* YSi2 in P6/mmm: PBEsol volume 18.6 Å³/atom; vs lab value: volume = 17.53 Å³/atom (diffraction)
* InAsTe$_{2}$ in R$\bar{3}$m: r2SCAN+rVV10 density 6.57 g/cm³, energy above competing phases 164 meV/atom, cohesive energy 2.78 eV/atom, states at Fermi level 0.12 per eV per atom
* V$_{2}$CaO$_{6}$ in C2/m: r2SCAN+U shear modulus 29 GPa, Young's modulus 69 GPa
* Ti$_{2}$MnSr$_{3}$O$_{9}$ in P$\bar{3}$m1: r2SCAN+U calculated least direct gap 2.33 eV
* YRhGa3Ge in I4mm, (101) surface: r2SCAN surface energy 1.17 J/m2
* IrSn$_{11}$Ba$_{4}$O$_{16}$ in P1: r2SCAN density 6.14 g/cm³, energy above competing phases 185 meV/atom, cohesive energy 4.75 eV/atom
* GaCdAgS$_{3}$ in Cm: r2SCAN+rVV10 density 4.75 g/cm³, energy above competing phases 30 meV/atom, cohesive energy 3.44 eV/atom
* eta-Al$_{2}$NiTi$_{3}$N: r2SCAN net magnetic moment 0.00 μB/atom
* CdHg$_{2}$Te$_{2}$Se in Cmc2$_{1}$: r2SCAN+rVV10, harmonic lowest optical phonon at Γ (negative if imaginary) by r2SCAN 17 cm⁻¹, highest phonon at Γ without the LO shift by r2SCAN 186 cm⁻¹, lowest phonon among the waves that double the cell (negative if imaginary) by r2SCAN 14 cm⁻¹, most imaginary phonon (negative, or 0 if there is none) by r2SCAN 0 cm⁻¹, top of the phonon spectrum by r2SCAN 186 cm⁻¹, mean phonon frequency by r2SCAN 95 cm⁻¹
* U2Os3Al in R-3m: r2SCAN formation energy -0.30 eV/atom
* AlIr$_{2}$Y$_{2}$ in Immm: r2SCAN density 9.70 g/cm³, energy above competing phases -25 meV/atom, cohesive energy 6.21 eV/atom, states at Fermi level 0.46 per eV per atom
* InDyO$_{3}$ in P6$_{3}$cm: r2SCAN (remark: 4f moments left out) net magnetic moment 0.00 μB/atom
* GaZnAg$_{6}$ in P4/mmm, (112) facet: RPBE (remark: on (112), next to Ag and Ga) barrier to splitting adsorbed O2 in RPBE 0.11 eV, energy of O2's fragments side by side in RPBE -2.14 eV
* chalcopyrite MgSiAs2 in I-42d, (110) surface: RPBE (remark: on (110), C next to Si, H to As) energy of CH4's fragments side by side in RPBE 0.08 eV
* PtBa$_{4}$O$_{6}$ in R$\bar{3}$c: DD-r2SCANH with spin-orbit coupling excess of the least direct gap over the band gap by DD-r2SCANH 0.15 eV
* VMgO$_{3}$ in R$\bar{3}$: HSE06 formation energy -2.71 eV/atom
* AlFe$_{14}$Si in P4/mmm: r2SCAN bulk modulus 171 GPa
* SrCoO2 in Cmcm: r2SCAN largest atomic moment 0.74 μB, magnetisation 0.00 T, lead of parallel spins over the best other order -6 meV per magnetic atom
* pyrite-type RhTe$_{2}$, (100) facet: RPBE (remark: on (100), next to Rh and Te) barrier to splitting gaseous O2 in RPBE 0.73 eV, barrier to splitting adsorbed O2 in RPBE 0.85 eV, transition-state energy for splitting O2 in RPBE 0.73 eV, energy of O2's fragments side by side in RPBE -0.68 eV
* ReZnSr$_{2}$O$_{6}$ in I4/m: r2SCAN density 7.01 g/cm³, energy above competing phases 19 meV/atom, cohesive energy 5.37 eV/atom, states at Fermi level 0.25 per eV per atom
* Pb2SnO4 in P42/mbc: r2SCAN density 8.06 g/cm³, energy above competing phases -24 meV/atom, cohesive energy 4.43 eV/atom
* N$_{4}$S$_{4}$O$_{2}$ in P2$_{1}$/c: r2SCAN+rVV10 density 2.26 g/cm³, energy above competing phases 414 meV/atom, cohesive energy 3.64 eV/atom
* Ga$_{2}$CaS$_{4}$ in Cccm: r2SCAN net magnetic moment 0.00 μB/atom
* AlIr$_{3}$Pr$_{2}$ in P6$_{3}$/mmc, (11$\bar{2}$2) facet: PBEsol surface energy 1.73 J/m2
* ZnHg$_{2}$Te$_{3}$ in Cc, (22$\bar{1}$) facet: r2SCAN surface energy 0.25 J/m2
* Ir$_{2}$TcU in P4/mmm: r2SCAN shear modulus 133 GPa, Young's modulus 344 GPa
* Th$_{3}$SrAs$_{4}$ in Pmmm: r2SCAN+rVV10 density 8.12 g/cm³, energy above competing phases 10 meV/atom, cohesive energy 5.75 eV/atom, states at Fermi level 0.35 per eV per atom
* Ba3ZnO4 in R-3c: r2SCAN density 6.02 g/cm³, energy above competing phases 28 meV/atom, cohesive energy 4.86 eV/atom
* RhCu$_{8}$Ag$_{4}$P$_{3}$S$_{16}$ in Cm: HSE06 calculated band gap 1.10 eV
* ordered Cd$_{0.75}$Zn$_{0.25}$S in P$\bar{4}$3m: G0W0 with the Wannier-Mott model (from r2SCAN) (remark: with the binding by the Wannier-Mott model) calculated optical gap by G0W0 and the Bethe-Salpeter equation 2.55 eV, energy of the lowest direct exciton by G0W0 and the Bethe-Salpeter equation 2.55 eV
* ordered CdSnAs$_{1.5}$P$_{0.5}$ in C2: HSEsol calculated least direct gap 0.50 eV, density 5.57 g/cm³, energy above competing phases 2 meV/atom
* Bi8MoAs7S24 in P1: HSEsol volume 23.1 Å³/atom